DFT results

| crystal | symmetry | system | experiment | method | volume [Å³/atom] |
|---|---|---|---|---|---|
| zinc-blende ZnS | F-43m | - | volume 19.09 Å³/atom (diffraction) | PBE+D3 | 19.6 |
| AlB7N8 | Imm2 | at 8 GPa | - | GFN1-xTB (tight binding) | 8.2 |
| Mo2WSi6 | C222 | - | - | PBEsol | 13.3 |
| ZrHf3CN3 | Pmm2 | -1% biaxial strain in the (001) plane | - | PBEsol | 11.5 |
| ordered In0.5Ga0.5Se0.5Te0.5 | Fmmm | - | - | SevenNet-0 (machine-learned potential) | 29.5 |
| TeO3 | R-3c | - | volume 11.35 Å³/atom (diffraction) | CHGNet 0.3.0 (machine-learned potential) | 12.0 |
| V2Ti2ZrN5 | Immm | +0.5% biaxial strain in the (001) plane | - | PBE | 9.9 |
| In6AsSb5 | Cm | - | - | PBEsol | 33.5 |